Simulation summary

Q: What does PBEsol give for a neutral O vacancy (site 3 of 4) in Mg4GeSiO8 [P3m1] (28-atom cell, from the pure elements)?
A: The formation energy is 4.13 eV.

Q: What does PET-MAD-S 1.6+D3(BJ) (machine-learned potential) give for Cs₂HI [P4/mbm]?
A: The shear modulus (Hill average) is 6.66 GPa, the Young's modulus (Hill average) is 16.62 GPa, the elastic constant C11 is 19.08 GPa, the elastic constant C12 is 6.61 GPa, the elastic constant C13 is 5.21 GPa and the elastic constant C33 is 27.58 GPa.

Q: What does PET-OMat-S (machine-learned potential) give for NiCoFe₂ [Pmmm] (remark: without LO-TO splitting)?
A: The highest zone-center phonon frequency is 284 cm-1.

Q: What does r2SCAN give for a (10-10)-oriented surface of omega-phase Ti (slab thickness = 12.9 Å)?
A: The work function is 3.60 eV.
Measurements on Ti (P63/mmc) find a work function of 4.1 eV (photoelectric).

Task: estimate the PBEsol result for a neutral Sn vacancy in Ti5Sn3 [P63/mcm] (32-atom cell, Sn-rich).
Answer: formation energy 3.67 eV

Task: estimate the HSE06@PBE result for ordered Ga₀.₂Al₀.₈As [Cm].
Answer: calculated smallest direct gap 2.404 eV

Task: estimate the r2SCAN result for a (11-20)-oriented surface of lonsdaleite Si (11.5 Å thick hydrogen-passivated film).
Answer: electron affinity 3.39 eV

Q: What does PBEsol give for Sb at the Sn position in SnZnSe₂ [Pm] (on 1 of 8 sublattice sites) (remark: doubtful)?
A: The net spin moment of the cell is 0.973 μB.

Q: What does LDA give for a neutral H interstitial in Ga₃AsSb₂ [P3m1] (simulation box of 24 atoms)?
A: The density of states within about 0.4 eV of the Fermi level is 0.122 states/eV per atom.

Task: estimate the PBEsol result for a neutral S-site vacancy in PbTaS₂ [P6₃/mmc] (simulation box of 32 atoms).
Answer: mean outward shift of the defect site's first shell of neighbours -0.093 Å and largest shift of a host atom 1.490 Å

Q: What does vdW-DF-C09 give for a (10-10)-oriented surface of HfN [P6₃/mmc] (slab thickness = 8.1 Å) (remark: doubtful: it includes the strain energy of another functional's geometry)?
A: The surface energy is 2.73 J/m2.

Q: What does PBEsol give for Ti₂Hf [P-6m2]?
A: The volume is 18.1 Å³/atom.

Task: estimate the r2SCAN result for Bi at the Ge position in ordered Ge₀.₁₂₅Si₀.₈₇₅ [Pm] (on 1 of 4 sublattice sites).
Answer: substitution energy 1.77 eV

Q: What does LDA give for Sb at the Ge position in chalcopyrite MgGeP₂ (on 1 of 8 sublattice sites)?
A: The substitution energy is 1.69 eV.

Q: What does r2SCAN give for a (110)-oriented surface of PbCdNa₂ [F-43m] (slab thickness = 5.3 Å)?
A: The work function is 2.74 eV.

Q: What does MACE-MPA-0 (machine-learned potential) give for a neutral O-site vacancy (site 6 of 6) in NdK₃P₂O₈ [P2₁/m] (pure-element reservoirs, 28-atom supercell)?
A: The formation energy is 5.01 eV.

Q: What does vdW-DF-cx give for MoNbTe₄ [P-6m2]?
A: The density of states within about 0.4 eV of the Fermi level is 0.473 states/eV per atom.

Q: What does PBE0@PBE give for NbLaO₄ [I4₁/a]?
A: The calculated band gap is 6.89 eV.
When NbLaO4 (monoclinic fergusonite, C2/c) is measured, the band gap is 4.35 eV (powder, UV-vis diffuse reflectance).

Task: estimate the HSE06 result for Br substituting for S (site 1 of 4) in Hf3ZrS8 [C2/m] (12.5% Br).
Answer: calculated widest gap near the Fermi level 1.191 eV and calculated gap between filled and empty levels 0.000 eV

Task: estimate the LDA result for Fe at the Ga position (site 2 of 2) in GaSe [P-6m2] (on 1 of 16 sublattice sites) (remark: doubtful: it includes the strain energy of another functional's geometry).
Answer: substitution energy 2.16 eV

Q: What does r2SCAN+rVV10 give for a (010)-oriented surface of NiSb₂ [Pnnm] (slab thickness = 12.5 Å)?
A: The surface energy is 1.07 J/m2.

Q: What does RPBE give for rock salt CsF?
A: The volume is 30.4 Å³/atom.
Experimentally, it has a volume of 27.11 Å³/atom (diffraction).

Task: estimate the r2SCAN+D3(BJ) result for a two-dimensional crystal of PtSnS₂Se₂ [P2/m] (1 layer thick).
Answer: electron affinity 4.80 eV

Task: estimate the GFN1-xTB (tight binding) result for ordered AlAs₀.₇₅P₀.₂₅ [P-43m].
Answer: volume 21.5 Å³/atom